Simulation summary

## CdGeO₃ [R-3c]
SCAN results
me*: 0.20 m_0

## Ca₃Ni₂Zn₂Sb₄ [P-3m1], point defect Hg_Zn, 1-in-6 replacement
DFT (LDA) results
average DOS within approximately ±0.4 eV of the Fermi level: 0.553 states/eV per atom

## chalcopyrite AgAlSe₂, point defect Pb_Al, 1-in-10 replacement
DFT-PBEsol results
calculated max. energy gap near EF: 0.640 eV
calculated highest occupied to lowest unoccupied eigenvalue gap: 0.000 eV
experiment: undoped AgAlSe2 (I-42d): band gap = 2.7 eV (powder, diffuse reflectance)

## Li2SnF6 [P42/mnm], (001) surface, 9.2 Å film
DFT-PBEsol results
EA: 3.37 eV

## Hf3STe5 [P3m1]
r²SCAN+D3(BJ) results
a-axis lattice constant: 3.908 Å
c lattice constant: 19.94 Å

## NbSiSb(100) slab [P4/nmm], 9.1 Å slab
r²SCAN+SOC results
γ_surf: 1.70 J m⁻²

## HfTaNbWSi₂ [Cm]
DFT-PBEsol results
speed of sound (shear waves, polycrystal): 3.033 km s⁻¹
Debye characteristic temperature from elastic data: 399.6 K

## HfGe2 [Cmcm], (110) surface, 14.7 Å film
DFT (r2SCAN) results
average DOS within approximately ±0.2 eV of the Fermi level: 0.253 states/eV per atom